Within CHGNet 0.3.0 (machine-learned potential), cubic PbZr3O4F6 (space group Fm-3m, cubic) (+0.75% isotropic strain within the (001) plane) is found to have a strain energy of 0.731 meV atom⁻¹ and a mean in-plane stress (negative in compression) of 1.260 GPa.
cubic La3Sn (space group Pm-3m, cubic) was studied in DFT (r2SCAN), where its DOS within ~0.2 eV of E_F equals 1.376 states/eV per atom, its mean Fermi speed equals 3.365 10⁵ m/s, its G_H equals 23.68 GPa, its Young's modulus (Voigt–Reuss–Hill average) equals 60.24 GPa, its elastic constant C11 equals 67.79 GPa and its elastic constant C12 equals 32.19 GPa.
tetragonal Sc3GaN4 (space group P4/mmm, tetragonal) (lattice fixed to that of Sc3InN4) was studied in PET-OMat-S (machine-learned potential), where its elastic constant C44 equals 141.5 GPa, its Poisson's ratio (Hill) equals 0.198, its longitudinal acoustic velocity (polycrystalline average) equals 8.120 km s⁻¹, its polycrystalline transverse sound velocity equals 4.981 km s⁻¹ and its Debye temperature from elastic wave velocities equals 716.4 K.
monoclinic Ni2GeSi (space group P21/m, monoclinic) (+2% isotropic strain within the (001) plane) was studied in DFT (LDA), where its mean atomic volume equals 12.3 Å3/atom.
monoclinic Au2Ag3In5Sn2 (space group Cm, monoclinic) (-1% isotropic strain within the (001) plane) was studied in DFT-PBEsol, where its DOS within ~0.4 eV of E_F equals 0.366 states/eV per atom.
Within DFT-PBEsol, a 2D sheet of In2GaSe3 (+0.5% uniaxial strain along the shortest lattice vector) is found to have an ionisation energy of 5.84 eV.
orthorhombic In2Ga2SeTe3 (space group Fmm2, orthorhombic) ((100) in-plane biaxial strain of +3%, no out-of-plane cell relaxation) was studied in hybrid DFT (HSE06), where its calculated lowest direct band-gap energy E_dir equals 1.216 eV.
Within DFT-PBEsol, tetragonal Pb2ZrTiO6 (space group I4mm, tetragonal) (+2.4% strain along [001], no Poisson relaxation) is found to have an average electronic part of the relative permittivity of 6.659, a directionally averaged long-wavelength refractive index of 2.581 and an optical anisotropy Δn (n_e − n_o) of -0.071. Experiment gives PbZr0.5Ti0.5O3 (alloy, P4mm) a refractive index of 2.54 (film, ellipsometry at 633 nm). Experiment gives PbZr0.5Ti0.5O3 (perovskite, P4mm) an electronic permittivity of 5.64 (film, spectroscopic ellipsometry).